Simulation summary

scheelite-type BaWO4 [I41/a] by SCAN => lattice constant a 5.627 Å, c-axis length 12.650 Å; vs experiment: a = 5.61, c = 12.71 Å
Cs2Hg6S7 [P4_2nm] by LDA => lattice constant a 13.750 Å, c-axis length 4.097 Å; vs experiment: a = 14.063, c = 4.189 Å (tetragonal, 215 K)